{"compound": "Sn2Si6C7Ge", "space_group": "No. 156", "system": "under biaxial strain of +0.8% in the (0001) plane", "method": "PBE", "remark": "doubtful", "energy difference ΔE with respect to the unstrained lattice [meV atom⁻¹]": 1.756}
{"compound": "Zr2AsN2", "space_group": "No. 139", "system": "at a pressure of 2 GPa", "method": "LAK", "average volume per atom [Å3/atom]": 16.7}
{"compound": "InGaBiF", "space_group": "P63mc", "method": "PBE+D3(BJ)", "ΔHf [eV atom⁻¹]": -0.55}
{"compound": "TaWS2Se2", "space_group": "P3m1", "system": "+3% biaxial strain in the (0001) plane", "method": "PBE+D3(BJ)", "cell parameter a [angstrom]": 3.388, "c-axis length [angstrom]": 12.25, "ρ_calc [g cm⁻³]": 8.000, "mean NN distance [angstrom]": 2.502, "distance from sulfur to the closest atom in its first coordination shell [angstrom]": 2.449, "longest S bond length in the first coordination shell [angstrom]": 2.472}
{"compound": "CdHgMn2S4", "space_group": "P3m1", "system": "on the lattice of CdHgZn2S4", "method": "PBEsol", "magnetic moment per atom [μB/atom]": 1.24}
{"compound": "scandium aluminum nitride ScAl5N6", "space_group": "No. 156", "method": "LDA", "average volume per atom [Å3/atom]": 10.8}
{"compound": "Cd3SeTe2", "space_group": "No. 44", "system": "under biaxial strain of +0.75% in the (010) plane", "method": "r2SCAN", "average volume per atom [Å3/atom]": 33.3}
{"compound": "sodium lithium niobium oxide NaLiNb2O6", "space_group": "No. 146", "system": "at a pressure of 6 GPa", "method": "PBEsol", "cell parameter a [angstrom]": 5.246, "c-axis length [angstrom]": 13.60, "ρ_calc [g cm⁻³]": 4.790, "mean NN distance [angstrom]": 1.939, "distance from niobium to the closest atom in its first coordination shell [angstrom]": 1.878, "longest Nb bond length in the first coordination shell [angstrom]": 2.081}
{"compound": "GaInPAs", "space_group": "No. 156", "system": "under +5.4% shear between [1-100] and [11-20]", "method": "PBE0", "remark": "doubtful: the step to a band edge, which was taken from another method's bands, may not hold here", "calculated smallest valence-to-conduction band gap at the same k-point [eV]": 0.570}
{"compound": "magnesium lanthanum scandium oxide MgLaScO4", "space_group": "No. 107", "system": "in the MgLaLuO4 lattice", "method": "mBJ", "calculated band gap Eg [eV]": 3.75}
{"compound": "AgTaO3", "space_group": "R-3c", "method": "PBE", "remark": "doubtful: it includes the strain energy of another functional's geometry", "ΔHf [eV atom⁻¹]": -1.97}
{"compound": "NbZr2CN2", "space_group": "No. 44", "method": "LAK", "average volume per atom [Å3/atom]": 12.2}
{"compound": "gold gallium sulfide AuGaS2", "space_group": "No. 156", "method": "MACE-MPA-0 (machine-learned potential)", "Voigt–Reuss–Hill shear modulus [GPa]": 10.94, "Hill-averaged Young's modulus [GPa]": 30.91, "c11 [GPa]": 64.99, "c12 [GPa]": 45.53, "c13 [GPa]": 60.48, "c33 [GPa]": 104.2}
{"compound": "potassium lanthanum zirconium oxide KLaZr2O6", "space_group": "No. 51", "system": "under biaxial strain of +1.5% in the (001) plane", "method": "PBE", "energy difference ΔE with respect to the unstrained lattice [meV atom⁻¹]": 4.941, "average in-plane normal stress (+ tensile, − compressive) [GPa]": 3.885}
{"compound": "HgZnSeTe", "space_group": "Pmm2", "method": "r2SCAN", "average volume per atom [Å3/atom]": 28.9}
{"compound": "SiC", "space_group": "No. 156", "method": "r2SCAN+rVV10", "density of states N(E) averaged over approximately EF ± 0.2 eV [states/eV per atom]": 0.157}
{"compound": "half-Heusler MnCoSb", "space_group": "No. 216", "method": "PBEsol", "c12 [GPa]": 97.45, "c44 [GPa]": 59.57, "max. atomic spin moment ms [Bohr magnetons]": 3.057, "νH": 0.309, "longitudinal sound velocity vl (polycrystalline) [km s⁻¹]": 5.151, "polycrystalline transverse sound velocity [km s⁻¹]": 2.707}
{"compound": "magnesium zinc oxide MgZn4O5", "space_group": "No. 119", "method": "PBE", "conduction-band effective mass [m_0]": 0.19}
{"compound": "Ba2ScMn3O8", "space_group": "P4/mmm", "method": "PBE+U", "average volume per atom [Å3/atom]": 12.8}
{"compound": "magnesium sulfide MgS", "space_group": "No. 186", "lab value": "MgS (Fm-3m): volume = 17.61 Å³/atom (diffraction)", "method": "PET-OMat-S (machine-learned potential)", "average volume per atom [Å3/atom]": 23.1}
{"compound": "strontium hafnium titanium oxide Sr2HfTiO6", "space_group": "No. 87", "system": "under biaxial strain of -0.5% in the (001) plane", "method": "PBEsol", "remark": "doubtful", "conduction-band effective mass [m_0]": 0.77}
{"compound": "tungsten molybdenum sulfide WMo2S6", "space_group": "No. 8", "system": "uniaxially strained by +1.5% along [010]", "method": "PBE+D3(BJ)", "energy difference ΔE with respect to the unstrained lattice [meV atom⁻¹]": 2.483, "uniaxial stress (tension positive) [GPa]": 3.147}
{"compound": "magnesium zinc oxide MgZnO2", "space_group": "No. 166", "system": "(0001) biaxial strain, ε∥ = -4.5%, ε⊥ = 0", "method": "PBEsol", "energy difference ΔE with respect to the unstrained lattice [meV atom⁻¹]": 57.76, "average in-plane normal stress (+ tensile, − compressive) [GPa]": -23.41}
{"compound": "SnGeSi2Se8", "space_group": "No. 47", "method": "r2SCAN", "remark": "doubtful: it includes the strain energy of another functional's geometry", "ΔHf [eV atom⁻¹]": -0.06}
{"compound": "CdHgZnSe3", "space_group": "Imm2", "method": "LDA", "average volume per atom [Å3/atom]": 25.7}
{"compound": "BaPd2SbBi", "space_group": "No. 25", "system": "under biaxial strain of +1.2% in the (001) plane", "method": "SevenNet-0 (machine-learned potential)", "energy difference ΔE with respect to the unstrained lattice [meV atom⁻¹]": 1.542, "average in-plane normal stress (+ tensile, − compressive) [GPa]": 0.804}
{"compound": "TbNi3Sn2 intermetallic", "space_group": "No. 189", "method": "PBE", "ΔHf [eV atom⁻¹]": -0.45}
{"compound": "chromium tin oxide Cr2Sn2O7", "space_group": "No. 141", "method": "PBE+U", "ΔHf [eV atom⁻¹]": -1.83}
{"compound": "cubic perovskite PbCsCl3", "system": "under biaxial strain of +0.8% in the (001) plane", "lab value": "unstrained PbCsCl3 (Pm-3m): volume = 35.22 Å³/atom (diffraction)", "method": "SevenNet-0 (machine-learned potential)", "average volume per atom [Å3/atom]": 38.3}
{"compound": "tungsten titanium silicide WTiSi2", "space_group": "No. 6", "method": "PBEsol", "calculated band gap Eg [eV]": 0.00}
{"compound": "rock-salt SrTe", "space_group": "Fm-3m", "system": "-0.8% biaxial strain in the (001) plane", "method": "r2SCAN", "remark": "without LO-TO splitting", "highest phonon wavenumber at q = 0 (without LO–TO splitting) [cm-1]": 124}
{"compound": "δ′-NbN", "space_group": "No. 194", "system": "under biaxial strain of +0.8% in the (0001) plane", "method": "MACE-MPA-0 (machine-learned potential)", "lowest optical-branch frequency at the BZ center (negative for an imaginary mode) [cm-1]": 186.9}